Simulation summary

CuI (copper iodide) (P4/nmm, No. 129), uniaxial strain ε = -1% along [110] by DFT (LDA) (remark: without LO-TO splitting) => top zone-centre optical mode 182 1/cm; vs experiment: unstrained CuI (F-43m): highest zone-centre phonon 126 cm⁻¹ (300 K, inelastic neutron scattering)
TlCu3O2 (R-3m, No. 166) by SevenNet-l3i5 (machine-learned potential) (remark: without LO-TO splitting) => top zone-centre optical mode 551 1/cm
Cs3La3Si2Cl4 (Cc, No. 9) by DFT-PBE (remark: without LO-TO splitting) => top zone-centre optical mode 296 1/cm
D022 tantalum trialuminide, uniaxial strain ε = +2% along [110] by PET-OMat-S (machine-learned potential) (remark: without LO-TO splitting) => top zone-centre optical mode 355 1/cm
In (indium) (I41/amd, No. 141) by DFT-PBEsol (remark: without LO-TO splitting) => top zone-centre optical mode 119 1/cm
CaPd2As2 (I4/mmm, No. 139), biaxial ε_∥ = +1%, (001) plane by DFT-PBE (remark: without LO-TO splitting) => top zone-centre optical mode 227 1/cm
NbMoRuCo (Pmmm, No. 47) by PET-OMat-S (machine-learned potential) (remark: without LO-TO splitting) => top zone-centre optical mode 256 1/cm
ordered Ga0.4Al0.6As (I-4m2, No. 119) by DFT-PBE (remark: without LO-TO splitting) => top zone-centre optical mode 376 1/cm